Calculations on trigonal HfLu2O4I2 [#164] with r2SCAN+D4 yield a theoretical density of 8.53 g/cm3.

With VASP (PBE+U), we obtain for Ca in Al14Ga22N36 a trap energy measured from the top of the valence band of 0.9355 eV, a log10 hole capture coefficient of -6.39 cm³/s, a PL energy of 2.63 eV and a radiative capture coefficient for electrons of 0.178 10⁻¹³ cm³/s.

Calculations on the (010) surface plane of orthorhombic RhOF [#31] with r2SCAN yield a specific surface energy of 0.71 J/m2.

Calculations on trigonal C11H9O10 [#147] (gap: G0W0, wavelength: 589, thickness: 500) with an independent-particle absorption spectrum (r2SCAN, shifted to G0W0's gap) yield a calculated absorption onset offset E_onset − Eg of 1.46 eV, a refractive index at 589 nm of 1.45 and an optical anisotropy Δn (589 nm) of 0.051.

With r2SCAN+D4, we obtain for tetragonal arsenic oxychloride (AsOCl) [#129] a formation energy of -0.84 eV per atom.

Calculations on monoclinic OsLi2O5 [#8] with r2SCAN+rVV10 yield a net spin moment of 0.00 μ_B/atom.

With PBE, we obtain for the (331) surface plane of cubic dicobalt phosphide (Co2P) [#225] (no spin) a specific surface energy of 2.09 J/m2.

Calculations on 10^20.28 cm⁻³ Ga-doped germanium grown at a temperature of 840 °C with HSE (25% exact exchange in Si, 33% in Ge) defect energies with mass action yield a log₁₀ of the hole density in cm⁻³ of 20.28 and a log10 of the solubility limit in cm⁻³ of 20.67.

Calculations on Mg–As in Al8Ga28N36 with HSE06 level and multiphonon plus radiative capture, with detailed balance yield a temperature of the DLTS peak maximum of 797 K.

Calculations on PbSb2O6-type SrSb2O6 [P-31m] with HSE06 yield a calculated direct gap Eg^dir of 5.06 eV.

With r2SCAN, we obtain for the (111) surface plane of orthorhombic PtLaCaGe [#38] a specific surface energy of 0.82 J/m2.

With r2SCAN, we obtain for monoclinic TlCuPd2Ra2 [#8] a net spin moment of 0.00 μ_B/atom.

With PET-MAD (on structures that it relaxed, not DFT), we obtain for the (001) surface of β-MoGe2 [I4/mmm] a NH3 dissociation barrier starting from the gas-phase molecule, with energies and relaxed structures from a machine-learned interatomic potential of 0.38 eV and a dissociation barrier of adsorbed NH3 (MLIP, on MLIP-relaxed structures) of 1.18 eV.

Calculations on orthorhombic LiSi2N3 [#36] with DD-r2SCANH yield a calculated Eg of 7.63 eV. Experimentally, it has an optical gap of 6.4 eV (the energy of exciton creation, at an unstated temperature, by diffuse reflectance).

With r2SCAN, we obtain for trigonal Al3ScSiC4 [#156] a cell volume per atom of 11.3 Å^3/atom.

Calculations on the (101) surface plane of tetragonal CoV [#123] (no spin) with PBE yield a work function φ of 4.48 eV.